Calculated properties

C7H7NO3S (P-1) (at 2 GPa) was studied in r²SCAN+D3(BJ), where its atomic volume equals 8.8 A^3/atom. As measured, C7H7NO3S (P-1) at ambient pressure has a volume of 10.10 Å³/atom (120 K, diffraction).

Within r²SCAN+rVV10, C4H5BrClN3 (#2) ((001) biaxial strain, ε = +3%) is found to have an atomic volume of 12.0 A^3/atom. In experiments on unstrained C4H5BrClN3 (P-1), the volume is 11.97 Å³/atom (158 K, diffraction).

Sb2Se3 (#164) was studied in HSE06+D3(BJ), where its theoretical Eg (direct) equals 0.234 eV. In experiments on Sb2Se3 (phase not stated), the smallest direct gap is 1.17 eV (polycrystal, stoichiometric).

Within PBEsol, TiMo6 (#69) (remark: without LO-TO splitting) is found to have a highest Γ-point phonon frequency of 262 cm-1.

Within HSE06@PBE, orthorhombic KCNS (+3% [100] uniaxial strain, lateral dimensions fixed) is found to have a theoretical bandgap of 5.23 eV.

Within PBEsol, ordered Mo0.5W0.5O3 (#99) is found to have a theoretical bandgap of 0.16 eV.

Within r²SCAN, Cu2Co2TeO6 (#12) is found to have a calculated density of 5.486 g/cm^3, an average distance from each atom to its closest neighbor of 1.899 angstrom, a unit-cell edge length a of 5.344 angstrom, a b lattice parameter of 9.227 angstrom, a unit-cell edge length c of 5.963 angstrom and an angle β between the conventional lattice vectors a and c of 105.3 degrees.

Within PET-OMat-S (machine-learned potential), Ni3Sn2In (#63) is found to have an atomic volume of 17.6 A^3/atom.